Computed values

| formula | space group | case | method | remark | result | measured |
|---|---|---|---|---|---|---|
| HfZr2TiN4 | C2 | - | PW91 | doubtful: it includes the strain energy of another functional's geometry | formation energy from the elements -1.9 eV/atom | - |
| Pb2ZrTiO6 | P4/mmm | - | WC | - | computed electronic band gap 1.7 eV | - |
| AlGaO3 | Cm | - | GGA-PBE | - | average distance from the Al site to the atoms in its nearest-neighbour shell 1.895 Å | - |
| MgZnO2 | P3m1 | -3% uniaxial strain parallel to [0001] | GW (G₀W₀@LDA) | - | computed Eg^dir 3.775 eV | MgZnO2 (alloy, P63mc): band gap 4.5 eV (film) |
| ZnSe | Fm-3m | - | DFT-LDA | - | formation energy from the elements -0.4 eV/atom | ZnSe (F-43m): formation enthalpy -163 kJ/mol (298 K) |
| Ba2PCl | R-3m | -1.6% uniaxial strain parallel to [11-20] | revPBE+D3(BJ) | - | energy difference ΔE with respect to the unstrained lattice 1.158 meV per atom; σ (uniaxial, tension positive) -0.667 GPa | - |
| KSbSe2 | P2/c | - | GGA-PBE | doubtful: this method may have relaxed the cell to another structure than the given one | formation energy from the elements -0.7 eV/atom | - |
| PbZrO3 | P4mm | (001) in-plane biaxial strain of -2% | PET-MAD-S 1.6 (machine-learned potential) | - | V/N 14 A^3/atom | unstrained PbZrO3 (Pbam): volume 14.25 Å³/atom (300 K, diffraction) |
| Cu2ZnSnO4 | P-3m1 | -1.6% biaxial strain in the (0001) plane | GGA-PBEsol | - | a-axis length 3.195 Å; cell parameter along the c axis 11.57 Å; D_calc 6.089 g/cc; average nearest-neighbor distance ⟨dNN⟩ 1.885 Å; minimum distance from O to its nearest neighbors 1.764 Å; longest O bond length in the first coordination shell 1.880 Å | - |
| CdMnTe2 | R3m | at a pressure of 1.5 GPa | GGA-PBEsol | - | V/N 31 A^3/atom | - |
| Ga3PSb2 | I-4m2 | - | r²SCAN+D3(BJ)-ATM | - | C33 102.8 GPa; C44 49.69 GPa | - |
| Hf2ZrSnO8 | Pmm2 | - | MACE-MPA-0 (machine-learned potential) | - | formation energy from the elements -3.1 eV/atom | - |
| WMoO6 | Amm2 | - | HSE06@PBE | - | computed Eg^dir 3.033 eV | - |
| InBN2 | P3m1 | - | DFT-LDA | - | V/N 10 A^3/atom | - |
| TaNbC2 | P-6m2 | - | r²SCAN | - | average DOS within approximately ±0.2 eV of the Fermi level 0.424 states/eV per atom; mean Fermi velocity ⟨vF⟩ 6.247 10⁵ m/s | - |
| ringwoodite (Mg2SiO4) | - | +2% uniaxial strain parallel to [001] | PBE+D3(BJ) | - | computed Eg^dir 4.931 eV | unstrained Mg2SiO4 (forsterite, Pnma): band gap 8.7 eV (300 K, normal-incidence specular reflectance) |
| TiMoN2 | P-6 | (0001) in-plane biaxial strain of +0.8% | r²SCAN | - | average DOS within approximately ±0.4 eV of the Fermi level 0.284 states/eV per atom; energy difference ΔE with respect to the unstrained lattice 2.423 meV per atom; mean in-plane normal stress in the tension-positive convention 4.923 GPa | - |
| ZrPdTe2S2 | P2/m | fixed PtPdTe2S2 cell | GGA-PBEsol | - | average DOS within approximately ±0.2 eV of the Fermi level 0.381 states/eV per atom | - |
| Co4NiSi10 | R-3m | (10-10) in-plane biaxial strain of -1.5% | PET-OMat-S (machine-learned potential) | - | V/N 13 A^3/atom | - |
| In3Au3GaSb | R3m | - | MACE-MPA-0 (machine-learned potential) | - | C11 63.68 GPa; C12 54.22 GPa; C13 46.01 GPa; C33 44.68 GPa; C44 11.25 GPa | - |
| CrNiPt2Cd2 | R3m | - | PET-OMat-S (machine-learned potential) | not the ground state | V/N 20 A^3/atom | - |
| Na3As | P63/mmc | - | GGA-PBEsol | without LO-TO splitting | highest phonon wavenumber at q = 0 (without LO–TO splitting) 212 cm⁻¹ | - |
| Ta2B | I4/mcm | - | DFT-LDA | doubtful: it includes the strain energy of another functional's geometry | formation energy from the elements -0.5 eV/atom | - |
| WS2 | - | freestanding sheet, in-plane strain: +2%, biaxial | r²SCAN | - | ionisation energy 5.8 eV | - |
| Ge3Si3N8 | P-6 | - | MACE-MPA-0 (machine-learned potential) | - | V/N 12 A^3/atom | - |
| GeSi5N8 | Pm | +2.4% uniaxial strain parallel to [001] | GFN1-xTB (tight binding) | - | computed electronic band gap 3.6 eV | - |
| FePI | Pmn21 | uniaxial ε_[010] = +2%, ε⊥ = 0 | GGA-PBEsol | without LO-TO splitting | highest phonon wavenumber at q = 0 (without LO–TO splitting) 393 cm⁻¹ | - |
| NaBiTi2O6 | P4mm | at 2 GPa | DFT-LDA | doubtful | conduction-band effective mass 0.75 m0 | - |
| Pt2Ni2GeSi3 | Pm | - | DFT-LDA | - | average DOS within approximately ±0.2 eV of the Fermi level 0.343 states/eV per atom | - |
| CoBiVO5 | P-1 | - | r²SCAN | - | net magnetic moment μ 0.4 μB per atom | - |
| MgSnO3 | R32 | - | GGA-PBEsol | - | V/N 11 A^3/atom | - |
| rock salt CuO | - | - | PBE+D3(BJ) | - | V/N 9 A^3/atom | CuO (C2/c): volume 10.13 Å³/atom (diffraction) |